GeV2N4 (space group Fd-3m)
functional: PBEsol
remark: the magnetic order is undecided
maximum local magnetic moment: 0.26 μ_B
μ0M: 0.11 T
magnitude of the spin polarization at the Fermi level: 2 %
FM stabilisation energy against the most favourable competing order: 4 meV per magnetic atom

Sn2NbSiS6 (space group P1)
functional: r²SCAN+rVV10
maximum local magnetic moment: 0.40 μ_B
μ0M: 0.00 T
magnitude of the spin polarization at the Fermi level: 0.00 %
FM stabilisation energy against the most favourable competing order: -9 meV per magnetic atom

NiTi2Te5 (space group P21/m)
functional: r²SCAN+rVV10
remark: the magnetic order is undecided
maximum local magnetic moment: 0.20 μ_B
μ0M: 0.02 T
magnitude of the spin polarization at the Fermi level: 23 %
FM stabilisation energy against the most favourable competing order: 0.0 meV per magnetic atom

MnTaN2 (space group Cm)
functional: r2SCAN
remark: the magnetic order is undecided
maximum local magnetic moment: 3.60 μ_B
μ0M: 1.13 T
magnitude of the spin polarization at the Fermi level: 86 %

Ti5C2S (space group P6_3/mmc)
functional: r2SCAN
maximum local magnetic moment: 1.03 μ_B
μ0M: 0.00 T
magnitude of the spin polarization at the Fermi level: 0.00 %
FM stabilisation energy against the most favourable competing order: -38 meV per magnetic atom

gadolinium tantalate (GdTaO4) (space group P2_1/c)
functional: r2SCAN
remark: the magnetic order is undecided
maximum local magnetic moment: 6.85 μ_B
μ0M: 0.00 T
FM stabilisation energy against the most favourable competing order: -1 meV per magnetic atom
measured: GdTaO4 (C2/c): saturation moment per atom 1.147 μB (powder, saturating magnetisation at 2 K and 9 T)

Fe4Mo3O15 (space group P3)
functional: r²SCAN+U
remark: the magnetic order is undecided
maximum local magnetic moment: 3.89 μ_B
μ0M: 0.00 T
FM stabilisation energy against the most favourable competing order: -140 meV per magnetic atom

BiCuVO6 (space group P2_1/m)
functional: r²SCAN+rVV10
remark: the magnetic order is undecided
maximum local magnetic moment: 0.47 μ_B
μ0M: 0.10 T
magnitude of the spin polarization at the Fermi level: 41 %
FM stabilisation energy against the most favourable competing order: 0.0 meV per magnetic atom

Li3Fe(O2)3 (space group P6_322)
functional: r²SCAN+U
maximum local magnetic moment: 3.86 μ_B
μ0M: 0.00 T
FM stabilisation energy against the most favourable competing order: -63 meV per magnetic atom

NiTi2NbN5 (space group Cm)
functional: r2SCAN
maximum local magnetic moment: 1.39 μ_B
μ0M: 0.00 T
FM stabilisation energy against the most favourable competing order: -38 meV per magnetic atom

Ni2Mo2Cl11 (space group P-1)
functional: r²SCAN+U+rVV10
maximum local magnetic moment: 2.06 μ_B
μ0M: 0.06 T
FM stabilisation energy against the most favourable competing order: -58 meV per magnetic atom

BaTi5Al3 (space group P2_1/m)
functional: r2SCAN
maximum local magnetic moment: 0.81 μ_B
μ0M: 0.00 T
magnitude of the spin polarization at the Fermi level: 0.00 %
FM stabilisation energy against the most favourable competing order: -10 meV per magnetic atom

Mn4Al9 (space group Fmm2)
functional: r2SCAN
maximum local magnetic moment: 3.18 μ_B
μ0M: 0.00 T
magnitude of the spin polarization at the Fermi level: 0.00 %
FM stabilisation energy against the most favourable competing order: -26.4 meV per magnetic atom

SrCoMoN3 (space group P2_1/c)
functional: r2SCAN
maximum local magnetic moment: 1.56 μ_B
FM stabilisation energy against the most favourable competing order: -59 meV per magnetic atom

Nb6NiAl (space group Pm-3)
functional: r2SCAN
maximum local magnetic moment: 0.48 μ_B
μ0M: 0.15 T
magnitude of the spin polarization at the Fermi level: 13 %

Cu4(SO4)Te (space group P-1)
functional: r²SCAN+rVV10
remark: the magnetic order is undecided
maximum local magnetic moment: 0.71 μ_B
μ0M: 0.05 T
magnitude of the spin polarization at the Fermi level: 1 %
FM stabilisation energy against the most favourable competing order: 0.0 meV per magnetic atom